In2CO (space group P3m1), neutral In vacancy (next to 3 C and 1 O), 36-atom cell; DFT-PBE; mean radial shift ⟨Δr⟩ of the defect's first neighbours (negative if inward) 0.167 Å; max. displacement of host atoms 0.219 Å
LiAgReI6 (space group R3), sheet, 1 layer; MACE-MPA-0 (machine-learned potential) (remark: doubtful: it includes the strain energy of another functional's geometry); heat of formation -0.4 eV per atom
Lu$_{4}$ScGaAl$_{2}$O$_{12}$ (space group R3, #146); MACE-MPA-0 (machine-learned potential); volume per atom 12 Å^3/atom
YSc2InN4 (space group I4/mmm), (100) surface, 11.6 Å film; DFT-PBEsol; specific surface energy 1.0 J/m^2
wurtzite AlAs(10$\bar{1}$0) slab, 10.4 Å thick layer; DFT (LDA); E$_{vac}$ − E$_{CBM}$ 3.9 eV; vs lab value: AlAs (F-43m): electron affinity 3.5 eV (300 K)
BiRuO$_{3}$ (space group R3c, #161); DFT-PBE; volume per atom 12 Å^3/atom
NaFeAs (space group P4/nmm), (100) surface, 7.9 Å film; DFT-PBE (remark: doubtful); electron work function 3.2 eV; vs lab value: NaFeAs (P4/nmm): work function 2.45 eV (on the (001) face, by laser photoemission, on a cleaved crystal)
β-RuP4 (space group P-1); PET-MAD-S 1.6 (machine-learned potential); heat of formation -0.5 eV per atom
CoNiGeSi(010) slab (space group Pmc2$_{1}$, #26), 17.5 Å thick layer; vdW-DF2; calculated energy gap 0.0 eV
Ge$_{3}$Si$_{3}$N$_{8}$ (space group P31c, #159), neutral Ge self-interstitial (Ge$_{\mathrm{i}}$), supercell size: 28 atoms, reference: pure elements; DFT-PBEsol; formation enthalpy 4.0 eV
fergusonite LuTaO$_{4}$(010) slab (space group C2/c, #15), 10.9 Å thick layer; DFT-PBE; E$_{vac}$ − E$_{CBM}$ 3.4 eV
TlIn (space group R-3m), Cd substituting for Tl, 1 in 16; LAK (remark: doubtful: it includes the strain energy of another functional's geometry); substitutional energy -0.1 eV
In$_{5}$P$_{4}$As (space group R3m, #160); PET-OMat-S (machine-learned potential); elastic tensor component C$_{44}$ 26.44 GPa
Sb2O3 (space group Pccn), (001) surface, 8.1 Å film; DFT-PBEsol; E$_{vac}$ − E$_{CBM}$ 3.7 eV
In2BrI (space group Amm2), sheet, 1 layer; rev-vdW-DF2; heat of formation -0.7 eV per atom
Hf$_{7}$ZrCN$_{7}$ (space group P1, #1), neutral N vacancy (VN) (site 5 of 7), cell size N$_{atoms}$ = 32; DFT-PBEsol; N(E) within ~0.4 eV of E$_{F}$ 0.278 states/eV per atom
cubic GaN, O atom occupying a N lattice site (ON), 1 of 16 replaced; DFT-r2SCAN (remark: doubtful); substitutional energy -0.7 eV
ScBiSb$_{2}$Te$_{6}$ (space group Cm, #8), 2D sheet, 3 layers thick; DFT (LDA) (remark: doubtful); E$_{vac}$ − E$_{VBM}$ 5.7 eV
In3AlGa2P2As4 (space group C222); DFT-PBE; average distance d$_{avg}$ from Al to the 4 nearest atoms 2.495 Å
Ga$_{2}$PAs(110) slab (space group Pmc2$_{1}$, #26), 10.3 Å thick layer; RPBE; E$_{vac}$ − E$_{VBM}$ 4.9 eV
fcc Ti(001) slab, 16.2 Å thick layer; DFT-PBE (remark: doubtful: it includes the strain energy of another functional's geometry); specific surface energy 1.6 J/m^2; vs lab value: Ti (phase not stated): mean surface energy 1.7 J/m² (high temperature, printed temperature unit doubtful)
In$_{2}$Ga$_{3}$PAs$_{4}$(100) slab (space group I$\bar{4}$m2, #119), 8.2 Å thick layer; PBE+D3(BJ); E$_{vac}$ − E$_{CBM}$ 3.9 eV
ScAlN$_{2}$(110) slab (space group P4/mmm, #123), 12.9 Å thick layer; MACE-MPA-0+D3(BJ) (machine-learned potential); specific surface energy 1.5 J/m^2
NiZnSn$_{2}$(10$\bar{1}$0) slab (space group P$\bar{3}$m1, #164), 14.4 Å thick layer; DFT-PBEsol; electron work function 4.4 eV
rock-salt HfC, W atom occupying a Hf lattice site (WHf), doped with 12.5% tungsten; DFT-PBEsol; lattice constant a 4.563 Å; doped-site bond distance d$_{avg}$, averaged over the 6 nearest neighbours 2.228 Å; relative variation of the volume per atom -2.734 %
MnTe (space group P63/mmc), (11-20) surface, 4.0 Å film; DFT (LDA); N(E) within ~0.4 eV of E$_{F}$ 1.377 states/eV per atom; largest on-site spin moment 2.303 μ_B
LiYCu4 (space group F-43m); vdW-DF; N(E) within ~0.4 eV of E$_{F}$ 0.500 states/eV per atom
AlTaTe$_{4}$, 2D sheet; DFT-PBEsol; electron work function 4.9 eV
orthorhombic MgGeN2 (space group Pna21), (010) surface, 6.6 Å film; DFT-PBEsol; E$_{vac}$ − E$_{VBM}$ 5.5 eV
MgNiO2 (space group R-3m), (11-20) surface, 9.0 Å film; DFT-PBE; largest on-site spin moment 1.548 μ_B
Hf3Zr3N4O6 (space group Cm), C substituting for N (site 4 of 4), 1 in 8; HSE06@PBE; calculated largest energy gap near the Fermi level 2.500 eV; calculated E$_{gap}$ (HOMO-LUMO) 0.882 eV; net spin magnetisation per cell 1 μ_B; largest on-site spin moment 0.172 μ_B
TiNbCN(11$\bar{2}$0) slab (space group R3m, #160), 4.6 Å thick layer; DFT-PBEsol; nearest-neighbor distance averaged over all atoms 2.079 Å; slab thickness d between the centres of the outermost atoms 3.163 Å; shortest interatomic contact 2.016 Å